First-principles data

When Ni2In (P63/mmc) is measured, the volume is 12.97 Å³/atom (diffraction). When B82 Ni2In is calculated with DFT (LDA), the V/N is 13.1 Å³/atom. We ran r2SCAN+rVV10 on ZnPtF6 [R-3] and found that its calculated min. direct gap is 2.483 eV. When Cd5ZnTe6 [C2/m] is calculated with DFT (r2SCAN), the calculated density is 6.752 g/cm³, the avg. NN distance rNN is 2.831 Å, the lattice constant a is 22.32 Å, the cell parameter along the b axis is 4.282 Å, the cell length c is 7.620 Å and the β angle of the conventional unit cell is 109.8 deg. Experiment gives BaFCl (P4/nmm) at ambient pressure a volume of 23.56 Å³/atom (diffraction). We ran DFT (r2SCAN) on matlockite-type BaFCl (external pressure of 2 GPa) and found that its V/N is 22.4 Å³/atom. We ran DFT (PBEsol) on TiSi2GeO8 [P-1] (at 12 GPa) and found that its V/N is 8.5 Å³/atom. We ran revPBE on Ba2AlTaO6 (barium aluminum tantalate) [P4/mmm] and found that its V/N is 13.3 Å³/atom. We ran PET-OMat-S (machine-learned potential) on LaAgOS (lanthanum silver oxysulfide) [P3m1] (biaxially strained by -0.8% in the (0001) plane) and found that its lowest q = 0 optical phonon frequency ν_opt (minus sign if imaginary) is 34.15 cm-1. We ran PET-MAD-S 1.6 (machine-learned potential) on Ba3ZrTi2O9 [Amm2] (-2% uniaxial strain along [100]) and found that its E(ε) − E(0) is 4.063 meV/atom and its tension-positive uniaxial stress is -4.657 GPa. We ran PBE+D3(BJ) on monoclinic tantalum ditelluride [C2/m] (biaxially strained by +2.4% in the (001) plane) and found that its d_max from Te to its first coordination shell is 2.892 Å and its εzz (z normal to the (001) plane) is -0.739 %. We ran CHGNet 0.3.0 (machine-learned potential) on GaSb3SeTe5 [Imm2] (uniaxial strain ε = +1% along [010]) and found that its V/N is 31.0 Å³/atom. When Na3SbTe4 [Pm-3m] is calculated with revPBE (remark: doubtful: it includes the strain energy of another functional's geometry), the enthalpy of formation is -0.17 eV atom⁻¹. When TiTaAl6 [Cmmm] (-3% biaxial strain in the (001) plane) is calculated with DFT (PBE), the electronic DOS in a window of about ±0.2 eV centered on the Fermi energy is 0.300 states/eV per atom.